Calculations on Ti2MoGa (Fm-3m) with r2SCANh yield a calculated energy band gap of 0.00 eV.

As measured, Li3AlN2 (Ia-3) has a band gap of 4.4 eV (direct). With HSE, we obtain for lithium aluminum nitride (I-42d, tetragonal) a calculated energy band gap of 4.01 eV.

In the lab, Sb2Se2S (alloy, Pnma) shows a band gap of 1.25 eV (nanostructure, optical absorption). Calculations on Sb2Se2S (P21/m, monoclinic) with HSE yield a calculated energy band gap of 0.91 eV.

Calculations on PbBi2Te2Se2 (R-3m, rhombohedral) with HSE yield a calculated energy band gap of 0.60 eV.